1. GaTiSi (space group Cmcm): optB86b-vdW volume 15.0 Å³/atom
2. ScNi2Si (space group P63/mmc): SCAN volume 13.5 Å³/atom
3. Pd₃V (space group Pm3̄m), under uniaxial strain of +2.25% in the [111] direction: r2SCAN (remark: not the ground state) volume 14.8 Å³/atom; vs measured: unstrained Pd3V (I4/mmm): volume = 14.34 Å³/atom (diffraction)
4. Al₄CdP₄Se (space group R3m): r2SCAN+D3(BJ) volume 21.6 Å³/atom